* HgI (space group I4/mmm), -3% biaxial strain in the (001) plane: HSE06+D3 calculated lowest direct bandgap 2.628 eV, total energy per atom referenced to zero strain 4.204 meV per atom, average in-plane stress (tensile positive) -0.711 GPa
* tetragonal Al3CoPtRu (space group P4mm), -1.5% (001) biaxial strain: DFT (PBEsol) atomic volume 12.7 Å³ per atom
* CaPbTe2 (space group P4/mmm): DFT (LDA) calculated lowest direct bandgap 0.950 eV
* monoclinic RuMnBr6 (space group C2/m), -0.8% (010) biaxial strain: hybrid DFT (HSE06) net magnetization 0.87 Bohr magnetons per atom
* orthorhombic GeSiO4 (space group Cmmm): DFT (PBEsol) G_VRH 166.5 GPa, aggregate Young's modulus Y (VRH) 412.2 GPa, polycrystalline Poisson's ratio ν (Hill average) 0.238, longitudinal sound velocity vl (polycrystalline) 9.563 km s⁻¹, shear sound speed (polycrystalline) 5.610 km s⁻¹
* tetragonal Au4Cu4Ru (space group I4/mmm): PBEsol+DMFT largest lasting magnetic moment of any d shell in the paramagnetic regime 0.655 μ_B, max. d-shell μ_inst 1.592 μ_B, effective mass enhancement 1.364
* triclinic C23H6F10O2S2 (space group P-1): rVV10 (remark: doubtful) mh* (harmonic average over directions) 2.995 mₑ
* tetragonal Fe2C (space group I4/mcm), under 8 GPa: DFT (LDA) density of states within about 0.2 eV of the Fermi energy 1.046 states/eV per atom, spin polarization around the Fermi energy -16.25 %, maximum atom-resolved spin moment 1.411 μ_B
* trigonal Co2Ag2In3Sb3 (space group P3m1), -3.6% [1-100] uniaxial strain: MS-PBEl density of states within about 0.2 eV of the Fermi energy 0.502 states/eV per atom
* tetragonal Hg2SSe (space group I41/amd): MACE-MPA-0 (machine-learned potential) bulk modulus B 60 GPa
* rhombohedral ZnSiO3 (space group R-3c): PBE0 calculated energy band gap 6.52 eV
* RbKZnTe (space group F-43m), on the lattice of RbKHgTe: hybrid DFT (HSE06) calculated energy band gap 2.27 eV
* orthorhombic BaCs2ClI3 (space group Immm): BEEF-vdW electron band mass 0.40 mₑ
* hexagonal CdSe (space group P63/mmc), initially C2/m: rSCAN (remark: doubtful: it includes the strain energy of another functional's geometry) ΔE relative to the NiAs-type structure -43.92 meV per atom
* orthorhombic Zn2BeSeTe2 (space group Imm2): DFT (PBEsol) (remark: doubtful) mh* (harmonic average over directions) 0.256 mₑ
* monoclinic K2Ge2Se5 (space group P21/c): MACE-MPA-0 (machine-learned potential) atomic volume 34.1 Å³ per atom [experimental value: volume = 31.09 Å³/atom (100 K, diffraction)]
* trigonal Al2Ti4CN (space group P-31m): DFT (PBEsol) atomic volume 13.3 Å³ per atom
* Ge5Si4C3 (space group Pm): vdW-DF2 (remark: doubtful: it includes the strain energy of another functional's geometry) formation enthalpy 0.48 eV atom⁻¹
* monoclinic C2H8N2 (space group P21/c), under 1 GPa: r²SCAN+D4 atomic volume 6.4 Å³ per atom [experimental value: C2H8N2 (P21/c) at ambient pressure: volume = 7.04 Å³/atom (296 K, diffraction)]
* triclinic C6H8N10O10 (space group P-1): B3PW91 calculated energy band gap 3.91 eV
* monoclinic C2H8MgN2O4S2 (space group P21/c), under 4 GPa: HSE06+D3 calculated energy band gap 5.34 eV
* tetragonal ScBiCu2Se4 (space group I-42m): DFT (PBEsol) lowest photon energy hν with α ≥ 10 μm⁻¹ 1.206 eV, reflectance (589 nm) 39.48 %, index of refraction n for 589 nm light 3.771, k (589 nm) 1.470, index of refraction n for 193 nm light 1.470, k (193 nm) 1.583
* Na2SnBrI3 (space group I4mm), at 1.5 GPa: GLLB-SC mh* (harmonic average over directions) 0.099 mₑ
* trigonal PtRuBaO6 (space group P312): hybrid DFT (HSE06) maximum atom-resolved spin moment 1.735 μ_B